According to MACE-MPA-0 (machine-learned potential), ordered Cd0.5Hg0.5S0.5Se0.5 [P3m1] (ε_biax = +1% in the (0001) plane) has an energy relative to the unstrained cell of 1.286 meV/atom and a mean in-plane stress, positive in tension of 0.715 GPa. According to PET-MAD-S 1.6 (machine-learned potential), LaPd5 [P6/mmm] (+1.5% biaxial strain in the (0001) plane) has a volume of 18.8 Å³/atom. Experiment gives unstrained LaPd5 (P6/mmm) a volume of 17.97 Å³/atom (diffraction). According to PBE+U, KVOF3 [C2/m] has an energy of formation of -3.00 eV/atom. At the HSEsol level, cubic lead titanium oxide shows a theoretical band gap of 2.64 eV. At the DFT (PBEsol) level, an isolated sheet of GeBi2Te4 (in the unit cell of MnBi2Te4) shows an electron affinity of 4.10 eV. According to PBEsol0, ordered Sn0.5Si0.25Ge0.25SSe [C2] has a theoretical band gap of 3.42 eV. According to DFT (PBE), Y6Co2In [Immm] has an energy of formation of -0.28 eV/atom. At the HSE06@PBE level, BeSO4 (beryllium sulphate) [I-4] (at 2 GPa) shows a theoretical band gap of 9.07 eV. At the PBE+D3(BJ) level, ZnAl2SnO6 [P-3m1] shows a lattice constant a of 3.113 Å, a lattice constant c of 13.50 Å, a density of 4.895 g/cm³, a mean distance to the nearest neighbour of 1.898 Å, a shortest distance from Zn to its first shell of neighbours of 2.120 Å and a longest distance from Zn to its first shell of neighbours of 2.120 Å. At the DFT-LDA level, Ir2Si [P6_3/mmc] (at 5 GPa) (remark: without LO-TO splitting) shows a top optical phonon of 383 cm-1. According to revTPSS, HfSSe [R3m] (in the unit cell of MoSSe) has a density of states within about 0.2 eV of the Fermi level of 0.603 states/eV per atom and a mean Fermi velocity of 3.226 10⁵ m/s. At the GFN1-xTB (tight binding) level, ordered W0.5Mo0.5SSe [Pm] shows a hole mass (harmonic mean over directions) of 0.844 m_e. According to DFT (PBEsol), a sheet of Sb4S3SeTe2 (+2% uniaxial strain along a shortest lattice vector) (remark: without LO-TO splitting) has a top optical phonon of 249 cm-1. At the DFT (PBE) level, LaNi2P2 [I4/mmm] (+2.4% [110]/[001] shear strain) shows a density of states within about 0.2 eV of the Fermi level of 0.390 states/eV per atom, an energy relative to the unstrained cell of 2.762 meV/atom and a shear stress of 2.371 GPa. At the DFT (PBEsol) level, MgAlSi [P4/nmm] shows a theoretical band gap of 0.00 eV. At the RPBE level, ZnSiN2 (zinc silicon nitride) [R3m] shows a volume of 11.0 Å³/atom. According to DFT (PBE), La2Ir2Ga3Sb3 [Cm] (ε_biax = -1% in the (001) plane) has a density of states within about 0.2 eV of the Fermi level of 0.367 states/eV per atom, an energy relative to the unstrained cell of 2.017 meV/atom and a mean in-plane stress, positive in tension of -1.274 GPa. At the HSE06@PBE level, ordered Hg0.2Zn0.8S0.6Se0.4 [Cm] ((0001) biaxial strain, ε∥ = +2%, ε⊥ = 0) shows a theoretical band gap of 1.09 eV. According to DFT (PBE), YSbTe4 [P-6m2] (at 3 GPa) has a density of states within about 0.2 eV of the Fermi level of 0.597 states/eV per atom. At the DFT (PBEsol) level, Cs2SnPbI6 [P4/mmm] shows a shear modulus (Hill average) of 7.97 GPa, a Young's modulus (Hill average) of 20.83 GPa, an elastic constant C11 of 28.53 GPa, an elastic constant C12 of 20.71 GPa, an elastic constant C13 of 4.60 GPa and an elastic constant C33 of 44.18 GPa. According to DFT (PBE), caesium silver indium chloride double perovskite [Fm-3m] (at 1.5 GPa) has a volume of 28.7 Å³/atom. Experiment gives Cs2AgInCl6 (Fm-3m) at ambient pressure a volume of 28.68 Å³/atom (213 K, diffraction). At the DFT (PBEsol) level, ordered Hf0.5Ti0.5Si [Pmc2_1] ([010] axis strained uniaxially by -3%) shows a density of states within about 0.2 eV of the Fermi level of 0.257 states/eV per atom, an energy relative to the unstrained cell of 13.34 meV/atom and a uniaxial stress, positive in tension of -8.860 GPa. At the PET-OMat-S (machine-learned potential) level, wurtzite cadmium(II) sulfide (ε_biax = -0.8% in the (0001) plane) shows an energy relative to the unstrained cell of 0.937 meV/atom and a mean in-plane stress, positive in tension of -0.720 GPa. According to mBJ, ordered Ge0.25Si0.75 [R3m] has a theoretical smallest direct gap of 1.665 eV. According to DFT (PBE), a sheet of MoSSe (+2.4% uniaxial strain along a shortest lattice vector) has an energy relative to the unstrained cell of 5.489 meV/atom and a uniaxial stress, positive in tension of 2.444 N/m. According to PET-OMAD-S (machine-learned potential), ordered In0.5Al0.5P0.5Sb0.5 [P3m1] has a volume of 27.1 Å³/atom. At the r2SCAN meta-GGA level, Pd3Fe2PtO8 [P-1] shows a theoretical gap between filled and empty bands at the mesh's k-points, which can be wider than the band gap (0 if under 0.1 eV) of 0.00 eV. At the vdW-DF2 level, LiMg5O3F5 [R3m] shows an energy of formation of -3.45 eV/atom. At the HSE06@PBE level, MgZn5S4Te2 [P3m1] (ε_biax = +4.5% in the (0001) plane) shows a theoretical band gap of 1.26 eV. According to MACE-MPA-0+D3(BJ) (machine-learned potential), In2GaAl3N6 [P31m] (remark: without LO-TO splitting) has a top optical phonon of 728 cm-1. At the DFT (PBEsol) level, a sheet of YSbTe2Se (remark: doubtful) shows an ionization energy of 5.97 eV. At the optB88-vdW level, L12 Au3Ag [Pm-3m] shows a bulk modulus of 132 GPa.